{"compound": "Sn2PbBi2", "space_group": "I4/mmm, no. 139", "method": "PBEsol", "remark": "without LO-TO splitting", "top optical phonon [cm⁻¹]": 141}
{"compound": "SrAg2SnS3Se", "space_group": "P21, no. 4", "method": "HSE06", "remark": "doubtful: it includes the strain energy of another functional's geometry", "energy relative to the P1 order [meV/atom]": -0.712}
{"compound": "SrCaGeO4", "space_group": "Cmcm, no. 63", "method": "PBEsol", "volume [Å³ per atom]": 12}
{"compound": "2H-cesium nickel trifluoride", "system": "moments aligned ferromagnetically", "method": "SCAN0", "largest spin moment on one atom [μB]": 1.801, "measured": "CsNiF3 (P63/mmc): ordered moment = 2.26 μB (for Ni, neutron diffraction)"}
{"compound": "HfZrTi2Pd4Cu4In4", "space_group": "I-42m, no. 121", "method": "r2SCAN", "volume [Å³ per atom]": 16}
{"compound": "Sb3AsS3", "space_group": "R-3m, no. 166", "system": "under biaxial strain of +1.5% in the (0001) plane", "method": "r2SCAN+D3(BJ)", "volume [Å³ per atom]": 25}
{"compound": "Mo3S4Te2", "space_group": "P3m1", "method": "HSE06+D3(BJ)", "computed band gap [eV]": 0.0}
{"compound": "KBaHgSb", "space_group": "F-43m, no. 216", "method": "PBEsol", "remark": "doubtful", "extinction coefficient at 589 nm": 3.859}
{"compound": "D022-type trinickel aluminide", "method": "PBEsol", "bulk modulus [GPa]": 201, "measured": "Ni3Al (Pm-3m): bulk modulus = 170 GPa"}
{"compound": "In2Ga2AsSb3", "space_group": "R-3m", "system": "-2.25% uniaxial strain along [0001]", "method": "r2SCAN+SOC", "energy relative to the unstrained cell [meV/atom]": 1.216, "uniaxial stress, positive in tension [GPa]": -0.678}
{"compound": "Au2In", "space_group": "Pnma", "method": "r2SCAN", "density of states within about 0.4 eV of the Fermi level [states/eV per atom]": 0.274}
{"compound": "VCu7", "space_group": "Fm-3m, no. 225", "method": "r2SCAN", "volume [Å³ per atom]": 12}